First-principles data

PW91 run on tetragonal BiNaS2 (space group P4/mmm, No. 123) finished: theoretical VBM–CBM gap = 0.00 eV [observed: BiNaS2 (alloy, Fm-3m): band gap 1.4 eV (nanostructure, optical absorption)]
GGA-PBEsol run on TaNiSi (space group F-43m) finished: density of states within about 0.2 eV of the Fermi energy = 0.717 states/eV per atom, average band velocity magnitude at EF = 3.877 10⁵ m/s, G_VRH = 79.32 GPa, Young's modulus (Voigt–Reuss–Hill average) = 210.5 GPa, second-order elastic constant C11 = 305.3 GPa, second-order elastic constant C12 = 151.4 GPa
GGA-PBEsol run on orthorhombic TaAlO4 (space group Cmmm, No. 65) (remark: doubtful: it includes the strain energy of another functional's geometry) finished: energy difference ΔE with respect to the C2/m phase = 44.61 meV atom⁻¹
GGA-PBEsol run on tetragonal CoFeLi2P2 (space group P-4m2, No. 115), -0.5% biaxial strain parallel to (001) finished: theoretical VBM–CBM gap = 0.00 eV
PET-MAD-S 1.6 (machine-learned potential) run on orthorhombic NbScSi2 (space group Pmn21, No. 31), -2.4% biaxial strain parallel to (010) (remark: without LO-TO splitting) finished: highest optical phonon frequency at Γ = 456 cm⁻¹
MACE-MPA-0 (machine-learned potential) run on orthorhombic Mg2HgSSe2 (space group Imm2, No. 44) finished: incompressibility = 46 GPa
GGA-PBEsol run on cubic VTl3Se4 (space group I-43m, No. 217), -4.5% biaxial strain parallel to (001) finished: volume per atom = 26.4 Å³/atom
GGA-PBEsol run on Y2ScAlO6 (space group P4/mmm) finished: orientationally averaged effective hole mass (harmonic average) = 0.816 mₑ, G_VRH = 112.5 GPa, Young's modulus (Voigt–Reuss–Hill average) = 282.3 GPa, second-order elastic constant C11 = 342.8 GPa, second-order elastic constant C12 = 147.9 GPa
LDA run on orthorhombic GaCuSeTe (space group I212121, No. 24), +1% biaxial strain parallel to (001) (remark: without LO-TO splitting) finished: highest optical phonon frequency at Γ = 224 cm⁻¹
GGA-PBEsol run on PbCsI2Br perovskite (space group P4/mmm, No. 123) finished: theoretical VBM–CBM gap = 1.22 eV
GGA-PBEsol run on monoclinic Zn3S2Se (space group Cm, No. 8), -0.8% strain applied along the [100] axis finished: orientationally averaged effective hole mass (harmonic average) = 0.380 mₑ, E_strained − E_unstrained = 0.402 meV atom⁻¹, uniaxial stress σ (positive in tension) = -0.708 GPa
PW91 run on HfNi2Si2 (space group I4/mmm), +2% uniaxial strain along [001] finished: density of states within about 0.2 eV of the Fermi energy = 0.567 states/eV per atom
GGA-PBE run on orthorhombic ordered Sn0.125Si0.375Ge0.5 (space group Amm2, No. 38), -1% biaxial strain parallel to (001) finished: E_strained − E_unstrained = 1.936 meV atom⁻¹, mean in-plane normal stress in the tension-positive convention = -1.227 GPa
PBE+D3(BJ) run on monoclinic Re2Mo2S5Se3 (space group Pm, No. 6), +1.6% uniaxial deformation along [010], cell otherwise fixed finished: average nearest-neighbor distance ⟨dNN⟩ = 2.424 Å, minimum first-shell distance around Mo = 2.386 Å, longest Mo–neighbour distance in the first coordination sphere = 2.574 Å
HSE run on SnBr2, atomically thin sheet finished: theoretical lowest direct band-gap energy E_dir = 3.470 eV
optB88-vdW run on HfZrO4 (space group I41/a), +1.6% uniaxial strain along [001] finished: electron effective mass m* = 0.89 mₑ
GGA-PBEsol run on tetragonal PbCu2GeS4 (space group I-4, No. 82), +1.2% biaxial strain parallel to (001) finished: lowest ω_opt(Γ) (< 0 if imaginary) = 35.24 cm⁻¹
HSE run on ScBi2SbTe6, atomically thin sheet (remark: doubtful) finished: electron affinity χ = 4.47 eV
r²SCAN run on orthorhombic MnS2 (space group Pnnm, No. 58), -1.5% strain applied along the [100] axis finished: density of states within about 0.2 eV of the Fermi energy = 0.208 states/eV per atom, maximum spin magnetic moment on a single atom = 1.434 μ_B [observed: unstrained MnS2 (Pa-3): ordered moment 5 μB (for Mn, 4.2 K)]
GGA-PBEsol run on hexagonal SnTaS2 (space group P63/mmc, No. 194) finished: volume per atom = 20.4 Å³/atom [observed: volume 20.49 Å³/atom (diffraction)]
GGA-PBE run on gamma′-Fe4C (space group Pm-3m, No. 221) finished: magnetic moment = 1.64 μB/atom
PBE+D3(BJ) run on tetragonal HgLa4SrSe8 (space group I-4, No. 82) finished: volume per atom = 26.6 Å³/atom
LDA run on CuAlI4 (space group P2/m), at 1.5 GPa finished: theoretical VBM–CBM gap = 0.36 eV
LDA run on NiAs-type BiNi (space group P63/mmc, No. 194), -1% strain applied along the [0001] axis finished: density of states within about 0.2 eV of the Fermi energy = 0.629 states/eV per atom, average band velocity magnitude at EF = 6.255 10⁵ m/s, E_strained − E_unstrained = 0.549 meV atom⁻¹, uniaxial stress σ (positive in tension) = -1.147 GPa